DFT results

tetragonal InSn₂ (space group I4/mmm) was studied in r2SCAN+SOC, where its E_form equals 0.15 eV atom⁻¹. rhombohedral MgHg₂Sn₂Se₅ (space group R3m) was studied in DFT-HSE06, where its E_form equals -0.46 eV atom⁻¹. monoclinic Ca₂HfSnO₆ (space group C2/m) was studied in DFT-r2SCAN, where its E_form equals -3.06 eV atom⁻¹. orthorhombic BaSrIn₂N₂ (space group Imma) was studied in WC, where its E_form equals -0.66 eV atom⁻¹. Al2GeSe (space group I-42d) was studied in DFT-PBEsol, where its E_form equals -0.32 eV atom⁻¹. Within TPSS, orthorhombic Rb₃AuCl₂ (space group Immm) (remark: doubtful: it includes the strain energy of another functional's geometry) is found to have an E_form of -1.35 eV atom⁻¹. Within optB86b-vdW, rhombohedral LaAl₃ (lanthanum trialuminide) (space group R3̄m) is found to have an E_form of -0.42 eV atom⁻¹. Experimentally, LaAl3 (P63/mmc) has a formation enthalpy of -176 kJ/mol (powder, direct calorimetry). monoclinic Mg₃GeC₂N₆ (space group C2/m) was studied in WC (remark: doubtful: it includes the strain energy of another functional's geometry), where its E_form equals -0.37 eV atom⁻¹. hexagonal CrNi₅ (space group P6̄2m) was studied in DFT-HSE06 (remark: doubtful), where its E_form equals 0.05 eV atom⁻¹. Within MS2, K2LiI2Br (space group Immm) (remark: doubtful: it includes the strain energy of another functional's geometry) is found to have an E_form of -1.61 eV atom⁻¹. Within rMS-RPBEl, monoclinic Fr₄SeS₅ (space group Cm) is found to have an E_form of -0.76 eV atom⁻¹. tetragonal La₂Cr₂O₃S₂ (space group I4/mmm) was studied in r2SCAN+rVV10 (remark: not the ground state), where its E_form equals -2.54 eV atom⁻¹. Within MACE-MPA-0 (machine-learned potential), Ag2ZnGeTe4 (space group I-4) is found to have an E_form of -0.21 eV atom⁻¹. Within rev-vdW-DF2, tetragonal Sc₂RuPd (space group P4/mmm) is found to have an E_form of -0.86 eV atom⁻¹. monoclinic Hg₂SnGeAs₂P₂ (space group C2) was studied in DFT-r2SCAN, where its E_form equals -0.01 eV atom⁻¹. tetragonal Nb₂Ru (space group I4/mcm) was studied in DFT-HSE06, where its E_form equals -0.15 eV atom⁻¹. Within BEEF-vdW, monoclinic BaLaF₅ (space group C2/c) is found to have an E_form of -4.21 eV atom⁻¹. rhombohedral Sn₄SSe₂Te (space group R3m) was studied in r2SCAN+SOC (remark: doubtful: it includes the strain energy of another functional's geometry), where its E_form equals -0.35 eV atom⁻¹. trigonal Hf₂SnNbSe₈ (space group P3m1) was studied in DFT-r2SCAN (remark: doubtful: it includes the strain energy of another functional's geometry), where its E_form equals -1.10 eV atom⁻¹. monoclinic Sr₂Pb₄Sb₃As (space group Cm) was studied in MACE-MPA-0 (machine-learned potential), where its E_form equals -0.43 eV atom⁻¹. orthorhombic La₂TiO₅ (space group Cmcm) was studied in r2SCAN+rVV10, where its E_form equals -3.52 eV atom⁻¹. cubic ScZnIn (space group F4̄3m) was studied in MS-PBEl, where its E_form equals -0.37 eV atom⁻¹. Within MACE-MPA-0 (machine-learned potential), tetragonal LaSbO₄ (lanthanum orthoantimonate) (space group I4₁/a) is found to have an E_form of -2.50 eV atom⁻¹. Within TM, orthorhombic Zr₂AgIn (space group Pmm2) (remark: doubtful: it includes the strain energy of another functional's geometry) is found to have an E_form of -0.19 eV atom⁻¹.